formula; space group; system; expt.; method; remark; result
La4 P1 Te3; R-3m; -; -; GGA-PBEsol; -; volume 31.0 Å³ per atom
Ba3TaSe6; C2/m; -; -; r²SCAN; -; density of states within about 0.2 eV of the Fermi level 0.679 states/eV per atom
rock salt yttrium nitride; Fm-3m; +2% uniaxial deformation along [001], cell otherwise fixed; -; LDA; -; "energy relative to the unstrained cell 6.081 meV/atom; uniaxial stress, positive in tension 6.659 GPa"
Cr1 Mo1 N4 V2; P-3m1; (0001) biaxial strain, ε = +2%; -; r²SCAN; -; volume 9.1 Å³ per atom
Cu2 Ga10 Mo1 W3; P4/mmm; -; -; GGA-PBEsol; -; density of states within about 0.4 eV of the Fermi level 0.234 states/eV per atom
Au1 Mg4 Pt1 Rh2; R-3m; -; -; MS0; -; calculated band gap 0.00 eV
Br1 Cl1 O6 Tl2; R3m; -; -; GGA-PBEsol; -; volume 17.4 Å³ per atom
O1 Sc3 Sn1; Pm-3m; -; -; r²SCAN+SOC; -; density of states within about 0.2 eV of the Fermi level 0.951 states/eV per atom
TiB2; P6/mmm; on the lattice of CrB2; unstrained TiB2 (P6/mmm): band gap = 0 eV (a metal, no gap); HSE06; -; calculated band gap 0.00 eV
Al5 Co1 Ni1 Ta1; Pmm2; -; -; HSE06; -; calculated band gap 0.00 eV
S5 Se1 Ti1 Zr2; Cm; (001) biaxial strain, ε = -2.25%; -; r²SCAN+rVV10; -; volume 21.5 Å³ per atom
Hf2 N1 Ti1; Cmmm; same cell size and shape as Hf2ZrN; -; HSE12s; -; "density of states within about 0.2 eV of the Fermi level 0.440 states/eV per atom; mean Fermi velocity 4.014 10⁵ m/s"
delafossite copper indium oxide; R-3m; uniaxial strain ∥ [1-100]: -1.5%; unstrained CuInO2 (3-layer polytype, R-3m): highest zone-centre phonon = 678 cm⁻¹ (powder, Raman); GGA-PBEsol; without LO-TO splitting; highest zone-center phonon frequency 658 cm⁻¹
CdAsP; C2; -; -; HSE06; -; calculated band gap 1.20 eV
O3 Pb1 Zn1; R32; -; -; SevenNet-l3i5 (machine-learned potential); -; "elastic constant C44 36.63 GPa; Poisson's ratio (Hill average) 0.350; longitudinal speed of sound in a polycrystal 4.709 km/s; transverse speed of sound in a polycrystal 2.260 km/s; elastic Debye temperature 322.0 K"
Al8 As1 Ga2 P4 Sb5; C2; -; -; r²SCAN; -; hole mass (harmonic mean over directions) 0.230 m_e